DFT results

PmNiO3 [Pnma]; r²SCAN+U; volume 11.1 Å³ per atom
RbZn2(BO3)Cl2 [R32]; r²SCAN; volume 21.7 Å³ per atom
ThB2O5 [P21/m]; r²SCAN; volume 12.2 Å³ per atom; vs measured: ThB2O5 (C2/c): volume = 12.59 Å³/atom (diffraction)
V4FeOsSi2 [Pm], no spin; r²SCAN; volume 12.3 Å³ per atom
LiCrV6O8 [C2/m]; r²SCAN+U; volume 9.7 Å³ per atom
CuBeInS3 [P61]; r²SCAN; volume 18.6 Å³ per atom
Cs2AgTeCl [P63/mmc]; r²SCAN; volume 39.7 Å³ per atom
LaIrIn5 [P4/mmm]; r²SCAN; volume 24.2 Å³ per atom
Na2Rh9Tl2Pb6 [P6/mmm]; r²SCAN; volume 19.9 Å³ per atom
ordered Sn0.5Ge0.5F4 [Amm2]; r²SCAN+rVV10; volume 12.7 Å³ per atom
bismuth cobaltate [Pcca]; r²SCAN+U; volume 13.8 Å³ per atom
CaCrSb [P4/nmm]; r²SCAN+rVV10; volume 24.5 Å³ per atom